First-principles data

r²SCAN gives SrHfO₃ in Cmcm, No. 63 (fixed SrPtO₃ cell) a static dielectric constant of 20.5. As measured, unstrained SrHfO3 (orthorhombic perovskite, Pnma) has a static permittivity of 26.2 (300 K, parallel-plate capacitance). HSE06+D3(BJ) gives PdTaNbS₄Se₂ in Cm, No. 8 a density of states within about 0.4 eV of the Fermi level of 0.118 states/eV per atom and an energy of mixing from PdTa2S4Se2 and PdNb2S4Se2 in the C2/m structure of 0.247 meV/atom. SCAN+rVV10 gives Ti2PtNiGe2 in R3m a volume of 15.8 Å³/atom. rev-vdW-DF2 gives PtSnSeS2 in C2/m a calculated band gap of 0.84 eV. MACE-MPA-0 (machine-learned potential) gives La₂OS₂ in Ibam, No. 72 a bulk modulus of 80 GPa. r²SCAN+SOC gives Ag₂AuSbTe₄ in I4̄2m, No. 121 a formation energy of -0.03 eV/atom. PET-MAD-S 1.6 (machine-learned potential) predicts that LiSnGaF6 in P312 has a bulk modulus of 63 GPa. PBEsol gives Ta₃MoSi₂C₂ in P3m1, No. 156 a formation energy of -0.52 eV/atom. PET-OMat-S (machine-learned potential) gives BeCd₃Te₄ in Amm2, No. 38 a volume of 32.6 Å³/atom. r²SCAN+SOC predicts that Co₄N in Pm3̄m, No. 221 ((111) in-plane biaxial strain of +3%) has a density of states within about 0.2 eV of the Fermi level of 0.880 states/eV per atom, a largest spin moment on one atom of 2.094 μB and a largest orbital moment on one atom, in size of 0.088 μB. Experimentally, Co4N (Pm-3m) has an ordered moment of 1.43 μB (film, for Co, 300 K, XMCD). LDA predicts that Mg₄Cu₃AgSb₄ in P4̄3m, No. 215 has a volume of 19.5 Å³/atom. HSE06 predicts that PbVO₂H in P4/mmm, No. 123 (fixed BaVO₂H cell) (remark: doubtful) has a calculated band gap of 1.02 eV. r²SCAN+D3(BJ) gives YSeO in Cmce, No. 64 a formation energy of -2.84 eV/atom. r²SCAN predicts that MgLaCuP₂ in P3m1, No. 156 ((112̄0) in-plane biaxial strain of -0.8%) has a lowest optical phonon at the zone centre (negative if imaginary) of 94.16 cm⁻¹, a mean electronic relative permittivity of 12.06 and a long-wavelength refractive index (mean over directions) of 3.473. PBEsol predicts that Hf2V3Ag in R-3m (remark: doubtful) has a resistivity at 300 K of 82.1 μΩ cm. B1WC gives sinoite (Si₂N₂O) ((001) in-plane biaxial strain of +4.5%) a calculated smallest direct gap of 5.847 eV. rVV10 gives ZrGaAl₂ in I4/mmm, No. 139 (external pressure of 15 GPa) a density of states within about 0.2 eV of the Fermi level of 0.299 states/eV per atom and a mean Fermi velocity of 6.715 10⁵ m/s. LAK gives Ir₂Mg₃ in P3̄m1, No. 164 a density of states within about 0.2 eV of the Fermi level of 0.860 states/eV per atom. HSE06 predicts that Al3P2As in I-4m2 (+1% biaxial strain in the (001) plane) has a calculated band gap of 2.12 eV. PBEsol gives Ag₄Zn₂Si₂Se₅S₃ in P1, No. 1 a calculated band gap of 1.12 eV. PET-OMat-S (machine-learned potential) predicts that MgGeN₂ in R3m, No. 160 has a formation energy of -0.43 eV/atom. HISS predicts that SrTiSi₂O₇ in Cmcm, No. 63 (uniaxially strained by -0.75% along [001]) has a volume of 12.3 Å³/atom. PBEsol+D3 gives LaZnInGa2 in Imm2 (on the lattice of LaAuInGa2) a density of states within about 0.2 eV of the Fermi level of 0.303 states/eV per atom. AM05 gives ScGaB₂N₄ in Cmmm, No. 65 a density of states within about 0.2 eV of the Fermi level of 0.167 states/eV per atom.